Calculated properties

Sb2O2(CO3) (space group C2221) was studied in r2SCAN+rVV10, where its mean atomic volume equals 11.9 Å³ per atom. Within DFT (r2SCAN), LuPO4 (space group Cmcm) is found to have a formation energy of -3.22 eV/atom. Experimentally, LuPO4 (I41/amd) has a formation enthalpy of -1956 kJ/mol (powder, 298.15 K, oxide-melt solution calorimetry).